Co2NiCu (P2/m) by PBE → mean density of states in a window of roughly ±0.4 eV centred on EF 1.160 states/eV per atom, spin polarisation near the Fermi level -66.17 %, highest spin moment of any atom 1.666 μ_B
fct PtFe by LDA (VWN) → mean density of states in a window of roughly ±0.4 eV centred on EF 0.854 states/eV per atom, spin polarisation near the Fermi level -35.51 %, highest spin moment of any atom 2.882 μ_B [experimental value: ordered moment = 2.8 μB (for Fe, by neutron diffraction, on a bulk sample)]